Computed values

With PBE0+SOC, we obtain for ordered ZnHf0.5Ti0.5O3 (R3, No. 146) a volume of 11 Å³/atom.

Calculations on Mn4ZnAl (Cmmm) with DFT-r2SCAN (remark: without LO-TO splitting) yield a highest zone-center phonon frequency of 368 cm-1.

With DFT-HSE06, we obtain for AsCa2I2Mg2P (P2/m, No. 10) a formation energy of -1.2 eV/atom.

Calculations on Rb2TeS2 (Cmc21) (+1% biaxial strain in the (001) plane) with DFT-r2SCAN yield a longest distance from Rb to its first shell of neighbours of 4.017 Å and a strain normal to the (001) plane of -0.473 %.

Calculations on Ga2O6Sr3 (I4/mmm, No. 139) with DFT-PBEsol yield a mean electron effective mass of 0.34 m_e.

Calculations on PSeV (Immm, No. 71) with DFT-r2SCAN (remark: doubtful) yield a volume of 16 Å³/atom.

With DFT-HSE06, we obtain for Al4As3Sb (Amm2) a calculated smallest direct gap of 1.499 eV.

With DFT-PBEsol, we obtain for RbBaSrO6Cl (R3m) (remark: doubtful) a static dielectric constant of 11.

Measurements on CuIn0.5Ga0.5SeS (alloy, I-42d) find a band gap of 1.56 eV (nanostructure, 295 K, optical absorption). With DFT-HSE06, we obtain for ordered CuIn0.5Ga0.5SeS (Fmm2, No. 42) a calculated band gap of 1.1 eV.

With OFR2, we obtain for MoPt (Pmma, No. 51) (-0.5% strain applied along the [001] axis) a density of states within about 0.2 eV of the Fermi level of 0.717 states/eV per atom, a mean Fermi velocity of 3.763 10⁵ m/s, an energy relative to the unstrained cell of 0.593 meV/atom and a uniaxial stress, positive in tension of -2.131 GPa.

Calculations on ordered InP0.2Sb0.8 (I-4, No. 82) with LMBJ yield a hole mass (harmonic mean over directions) of 0.086 m_e.

With DFT-PBEsol, we obtain for B2S6SnTi (R-3, No. 148) ((0001) in-plane biaxial strain of -0.5%) an energy relative to the unstrained cell of 0.331 meV/atom and a mean in-plane stress, positive in tension of -0.543 GPa.

Calculations on HfSe9Sn4Te (P3m1, No. 156) with rVV10 yield an elastic constant C33 of 34.45 GPa, an elastic constant C44 of 8.89 GPa and a Poisson's ratio (Hill average) of 0.288.

With DFT-PBEsol, we obtain for CaMnO8Te2 (C2/m, No. 12) a mean electron effective mass of 1.05 m_e.

Experimentally, unstrained MgO3Si (enstatite, Pbca) has a thermal conductivity of 4.34 W/(m K) (293 K) and a thermal conductivity of 4.5 W/(m K) (298 K, average of literature measurements, mostly 20-35 C). Calculations on MgO3Si ilmenite (+1.5% strain applied along the [0001] axis) with DFT-PBEsol yield a lowest optical phonon at the zone centre (negative if imaginary) of 271.7 cm⁻¹, a mean lattice thermal conductivity at 300 K of 21.52 W/(m K), a lattice thermal conductivity across the c axis at 300 K of 24.12 W/(m K), a lattice thermal conductivity along the c axis at 300 K of 16.33 W/(m K) and a mean lattice thermal conductivity at 300 K with a single isotope of each element of 21.90 W/(m K).

With SevenNet-l3i5 (machine-learned potential), we obtain for Lu3O7Ta (C2221, No. 20) a formation energy of -3.5 eV/atom.

With r2SCAN+SOC, we obtain for B2Ir2Sr (Fddd, No. 70) a formation energy of -0.7 eV/atom.

With DFT-PBEsol, we obtain for HgZnS2 (Pmn21) (remark: doubtful: two programs disagree under PBEsol) a mean lattice thermal conductivity at 300 K with a single isotope of each element of 2.156 W/(m K).

Calculations on ordered YSc0.5Ga0.5N2 (R3m, No. 160) with PET-OMAD-S (machine-learned potential) yield a lowest optical phonon at the zone centre (negative if imaginary) of 79.78 cm⁻¹.

Calculations on ordered Cu2Si0.5Ge0.5Te3 (Cm, No. 8) with DFT-r2SCAN yield a lowest optical phonon at the zone centre (negative if imaginary) of 43.17 cm⁻¹.

With HISS, we obtain for Br3ClCsGeRb (I4mm, No. 107) a calculated band gap of 2.0 eV.

Calculations on Co3Ga4Ti (P4/mmm, No. 123) with DFT-HSE06 yield a formation energy of -0.2 eV/atom.

With HISS+SOC, we obtain for Ga2PdPtZr2 (P-6m2, No. 187) a density of states within about 0.2 eV of the Fermi level of 0.425 states/eV per atom.

With DFT-PBEsol, we obtain for CsCl-type FH4N (shear strain of +1.5% between the [110] and [001] directions) a calculated smallest direct gap of 6.645 eV.

Calculations on VIr3 (Pm-3m) (on the lattice of TiIr3) with DFT-HSE06 yield a density of states within about 0.2 eV of the Fermi level of 0.346 states/eV per atom and a mean Fermi velocity of 6.545 10⁵ m/s.

Calculations on NaRhSSe (R3m, No. 160) with DFT-HSE06 yield a calculated smallest direct gap of 1.935 eV.

Calculations on Lu2S3 (R-3, No. 148) with MACE-MPA-0 (machine-learned potential) yield a volume of 24 Å³/atom.

Calculations on GePbSe2Sn2Te2 (Pm, No. 6) ((001) in-plane biaxial strain of +1.6%, no out-of-plane cell relaxation) with DFT-HSE06 yield a calculated smallest direct gap of 0.796 eV.

Calculations on Lu2Si2Se7 (C2/m) with N12 (remark: doubtful: it includes the strain energy of another functional's geometry) yield a formation energy of -0.8 eV/atom.

With HSE12s, we obtain for hcp Mg (P63/mmc, No. 194) a density of states within about 0.4 eV of the Fermi level of 0.349 states/eV per atom.

With PBEsol+SOC, we obtain for Ba2SrRuO6 (I4/m) (remark: not the ground state) a calculated band gap of 0.0 eV.

Calculations on ClHPbSe (C2/m, No. 12) with SCAN (remark: doubtful: it includes the strain energy of another functional's geometry) yield a formation energy of -0.6 eV/atom.